{"compound": "Ag2ScInF12", "space_group": "P-1", "method": "HSE06", "calculated Eg (direct) [eV]": 2.64}
{"compound": "layered perovskite K2MgF4", "method": "HSE06", "calculated Eg (direct) [eV]": 8.88}
{"compound": "InHfF7", "space_group": "Cmcm", "method": "HSE06", "calculated Eg (direct) [eV]": 7.49}
{"compound": "ZrTe2Br2", "space_group": "C2/m", "method": "HSE06", "calculated Eg (direct) [eV]": 0.82}
{"compound": "NaGeNbO5", "space_group": "P2_1/c", "method": "HSE06", "calculated Eg (direct) [eV]": 4.87}
{"compound": "ScCl3", "space_group": "R-3", "method": "HSE06", "calculated Eg (direct) [eV]": 5.40}
{"compound": "Cs2CuScCl6", "space_group": "Fm-3m", "method": "HSE06", "calculated Eg (direct) [eV]": 4.01, "ρ_calc [g cm⁻³]": 3.60, "E_compound − E_competing phases [meV per atom]": 40}
{"compound": "CuScTe2", "space_group": "P3m1", "method": "HSE06", "calculated Eg (direct) [eV]": 1.47}
{"compound": "δ-AlO(OH)", "space_group": "Pmn2_1", "method": "HSE06", "calculated Eg (direct) [eV]": 7.97}
{"compound": "CaB6N6H2", "space_group": "P3", "method": "HSE06", "calculated Eg (direct) [eV]": 3.29}
{"compound": "KBF4", "space_group": "Cmcm", "method": "r2SCAN+rVV10", "calculated Eg (direct) [eV]": 8.86}
{"compound": "Cu2AlRhO4", "space_group": "P2/m", "method": "r2SCAN", "calculated Eg (direct) [eV]": 1.85}
{"compound": "Rb2SrTa2O7", "space_group": "I4/mmm", "method": "HSE06", "calculated Eg (direct) [eV]": 4.15}
{"compound": "CsNbSeBr4", "space_group": "C2", "method": "r2SCAN", "calculated Eg (direct) [eV]": 2.00}
{"compound": "GeCN2", "space_group": "R-3m", "method": "HSE06", "calculated Eg (direct) [eV]": 2.60}
{"compound": "NaCaBi", "space_group": "P4/nmm", "method": "HSE06", "calculated Eg (direct) [eV]": 1.19, "ρ_calc [g cm⁻³]": 4.11}
{"compound": "K2Ge4O7", "space_group": "R-3m", "method": "r2SCAN", "calculated Eg (direct) [eV]": 3.89}
{"compound": "KNaSO4", "space_group": "P3m1", "method": "HSE06", "calculated Eg (direct) [eV]": 7.26}
{"compound": "NaLuO2", "space_group": "R-3m", "method": "HSE06", "calculated Eg (direct) [eV]": 5.59}
{"compound": "LaYS3", "space_group": "R3c", "experiment": "LaYS3 (P21/m): band gap 2.0 eV (at an unstated temperature)", "method": "HSE06", "calculated Eg (direct) [eV]": 3.72}
{"compound": "PbHfO3", "space_group": "P4/mbm", "experiment": "PbHfO3 (perovskite, Pbam): band gap 3.4 eV (optical measurement)", "method": "HSE06", "calculated Eg (direct) [eV]": 3.31, "ρ_calc [g cm⁻³]": 10.34, "E_compound − E_competing phases [meV per atom]": 56}
{"compound": "Ca2Ti3O8", "space_group": "C2/m", "method": "HSE06", "calculated Eg (direct) [eV]": 4.63}
{"compound": "P4O6S4", "space_group": "R3c", "method": "HSE06", "calculated Eg (direct) [eV]": 5.68}
{"compound": "HgBr", "space_group": "I4/mmm", "method": "HSE06", "calculated Eg (direct) [eV]": 3.30}
{"compound": "CaMg3Ni2H8", "space_group": "C2/c", "method": "HSE06", "calculated Eg (direct) [eV]": 2.08}
{"compound": "La2O2Te", "space_group": "I4/mmm", "method": "r2SCAN+rVV10", "calculated Eg (direct) [eV]": 2.57}
{"compound": "BaTeO3", "space_group": "R3c", "experiment": "BaTeO3 (P21/m): smallest direct gap 3.8 eV (powder, diffuse reflectance)", "method": "HSE06", "calculated Eg (direct) [eV]": 3.92}
{"compound": "LaBiOS2", "space_group": "P4/nmm", "experiment": "band gap 1.1 eV (layered BiS2-type, ceramic, 300 K, ultraviolet photoemission)", "method": "r2SCAN+rVV10", "calculated Eg (direct) [eV]": 1.02}
{"compound": "Cd4AsSe2Cl", "space_group": "Pm", "method": "HSE06", "calculated Eg (direct) [eV]": 0.69}
{"compound": "NaTl2BiCl6", "space_group": "Fm-3m", "method": "HSE06", "calculated Eg (direct) [eV]": 4.39}
{"compound": "K3B6O10Br", "space_group": "R3m", "method": "HSE06", "calculated Eg (direct) [eV]": 6.65}
{"compound": "BiBr3", "space_group": "P21/c", "method": "HSE06", "calculated Eg (direct) [eV]": 3.43}